First-principles data

With r2SCAN+U with independent particles and HSE06's gap, where absorption reaches 1 per μm, we obtain for NaLi₂MoF₆ (No. 146) (gap: HSE06, wavelength: 589, thickness: 500) (remark: by direct transitions alone, 0.87 eV above the indirect gap) an optical absorption edge taken at α = 1 μm⁻¹ of 5.46 eV.

Calculations on BaMg₅Bi₄ (No. 164) with DFT (r2SCAN) yield a ΔEf of -0.55 eV atom⁻¹.

Calculations on Li₃LuI₆ (No. 5) with r2SCAN+rVV10 yield a calculated band gap of 3.74 eV.

As measured, K2UTe3 (C2/m) has a volume of 37.38 Å³/atom (diffraction). Calculations on K₂UTe₃ (No. 12) with DFT-PBE yield a mean atomic volume of 38.9 A^3/atom.